First-principles data

LiPtSb [F-43m, no. 216] / GGA-PBEsol / density: 9.42 g/cm³ / states at Fermi level: 0.46 per eV per atom
BaZnGe3 [I-4m2, no. 119] / GGA-PBEsol / net moment: 0.00 μB per atom
HfTiMo [Imma, no. 74] / PBEsol with the coupling to phonons / Sommerfeld coefficient γ: 15.39 mJ/(mol K²)
PdP2O6 [Pmna, no. 53] / r²SCAN / volume: 13.6 Å³ per atom [experiment: volume = 13.41 Å³/atom (diffraction)]
PdTe [R-3m, no. 166] / r²SCAN / root-mean-square Fermi velocity: 8.52 10⁵ m/s / mean plasma frequency within the layers in r2SCAN: 6.95 eV
ZrNiPt2 [P4/mmm] / r²SCAN / phonon-limited resistivity at 300 K along the best direction in r2SCAN: 12.12 μΩ cm / ratio of the highest to the lowest resistivity by direction in r2SCAN: 1.11 / phonon-limited resistivity at 77 K by Ziman's formula in r2SCAN: 2.16 μΩ cm / rise of the phonon-limited resistivity with temperature at 300 K in r2SCAN: 0.36 % per K / Drude lifetime of the electrons at 300 K: 62.7 fs / plasma energy in r2SCAN: 2.45 eV
Li2MgF4 [C2/m, no. 12] / rev-vdW-DF2 / volume: 11.3 Å³ per atom
Ga4SeS3 [P3m1, no. 156] / HSE06 / calculated band gap: 2.22 eV
TaGe2 [Cmcm, no. 63] / r²SCAN+rVV10 / net moment: 0.00 μB per atom
LiAlSi [P4/nmm], type: half-Heusler / GGA-PBEsol / relative energy of the half-Heusler form: -65 meV per atom
LiAuSn [P6_3/mmc, no. 194] / r²SCAN+rVV10 / volume: 19.0 Å³ per atom [experiment: volume = 19.01 Å³/atom (diffraction)]
SrPd4B [Pnma] / r²SCAN / net moment: 0.00 μB per atom